1. Cd2HgTe3 (space group I-4m2), (001) biaxial strain, ε = -0.8%: DFT (r2SCAN) calculated minimum direct band gap 0.536 eV
2. fluorite-type Al2Cu (space group Fm-3m): DFT (PBEsol) atomic volume 15.7 Å^3/atom [measured: Al2Cu (I4/mcm): volume = 14.96 Å³/atom (diffraction)]
3. Ba3HfZr2O9 (space group P4/mmm): DFT (r2SCAN) calculated band gap 3.75 eV
4. Hf2Mo3N5 (space group I4/mmm): DFT (LDA) atomic volume 10.4 Å^3/atom
5. WTiSi2 (space group Pm), +0.8% [100] uniaxial strain: DFT (PBEsol) atomic volume 14.3 Å^3/atom
6. In2GaTe2Se (space group Immm), +1.5% [010] uniaxial strain: PBEsol+D3(BJ) electronic DOS in a window of about ±0.2 eV centered on the Fermi energy 0.362 states/eV per atom
7. Al4P2AsSb (space group Pmm2): PET-OMat-S (machine-learned potential) lowest q = 0 optical phonon frequency ν_opt (minus sign if imaginary) 71.80 1/cm
8. low quartz (SiO2), -1.2% [0001] uniaxial strain: non-SCC DFTB (tight binding) E_strain 0.368 meV/atom, σ (uniaxial, tension positive) -0.819 GPa
9. CoNiO2 (space group R-3m), (11-20) biaxial strain, ε = +2.4%: DFT (PBEsol) magnetization M 0.25 μ_B/atom
10. ordered Mg0.5Zn0.5Te (space group P-4m2): DFT (PBEsol) formation energy per atom -0.59 eV per atom
11. 2H-AlN: rev-vdW-DF2 calculated band gap 4.36 eV [measured: band gap = 6.2 eV (wurtzite, 300 K, direct)]
12. LiAgGa2 (space group P2/m): MACE-MPA-0 (machine-learned potential) (remark: without LO-TO splitting) highest-frequency Γ mode without LO–TO splitting 314 1/cm